2H-SiC (-2% (0001) biaxial strain) was studied in GGA-PBEsol (remark: without LO-TO splitting), where its highest zone-center phonon frequency equals 845 cm-1. In the lab, unstrained SiC (3-layer polytype, F-43m) shows a highest zone-centre phonon of 795 cm⁻¹ (Raman).
rutile SnO2 (-1.5% axial strain in the [001] direction) was studied in HSE06@PBE, where its calculated smallest direct gap equals 2.456 eV. In experiments on unstrained SnO2 (tetragonal, P42/mnm), the band gap is 3.6 eV.
PbZrBa2O6 in Fm-3m, No. 225 (-2% (111) biaxial strain) was studied in GGA-PBEsol, where its energy relative to the unstrained cell equals 10.36 meV/atom and its mean in-plane stress, positive in tension equals -5.356 GPa.
wurtzite InP was studied in RPBE+D3, where its elastic Debye temperature equals 285.4 K. As measured, InP (zincblende, F-43m) has a Debye temperature of 321 K (300 K).
Within GGA-PBEsol, Ni3CoGe2Si2 in Pm, No. 6 is found to have a volume of 12.3 Å³/atom.
Within LDA (VWN), CuZrSi2 in P4/nmm, No. 129 (-1% (001) biaxial strain) is found to have a density of states within about 0.2 eV of the Fermi level of 0.403 states/eV per atom.
SnGeSi2Se8 in Imm2, No. 44 was studied in r2SCAN+D3(BJ), where its density of states within about 0.4 eV of the Fermi level equals 0.313 states/eV per atom.
ZnSnN2 in R3m was studied in GGA-PBEsol, where its volume equals 13.5 Å³/atom.
A nanosheet of GeSSe was studied in HSE03, where its electron affinity equals 5.50 eV.
Sn4Ge3Si3 in Imm2 was studied in GGA-PBEsol (remark: doubtful), where its density of states within about 0.2 eV of the Fermi level equals 0.082 states/eV per atom.
Within r2SCAN meta-GGA, MnPdLiF6 in P42nm, No. 102 is found to have a largest spin moment on one atom of 4.460 μB.
Nb2TaN3 in P-6m2, No. 187 was studied in GGA-PBEsol, where its lattice constant a equals 2.931 Å, its lattice constant c equals 8.587 Å, its density equals 10.62 g/cm³ and its mean distance to the nearest neighbour equals 2.214 Å.
AlAgB4C4 in P2/m, No. 10 was studied in GGA-PBE, where its mean distance from the Al site to its 2 nearest neighbours equals 2.093 Å.
Within GGA-PBEsol, V6CN5 in P2/m is found to have a volume of 8.5 Å³/atom.
PbSe in P63/mmc, No. 194 was studied in DFT-LDA (remark: doubtful: it includes the strain energy of another functional's geometry), where its energy relative to the rocksalt structure equals 145.0 meV/atom.
Bi2RbCsF8 in P2/m, No. 10 (-0.5% (010) biaxial strain) was studied in GGA-PBEsol, where its lattice constant a equals 7.207 Å, its lattice constant b equals 4.193 Å, its lattice constant c equals 7.837 Å, its density equals 5.810 g/cm³, its mean distance to the nearest neighbour equals 2.399 Å and its shortest distance from F to its first shell of neighbours equals 2.228 Å.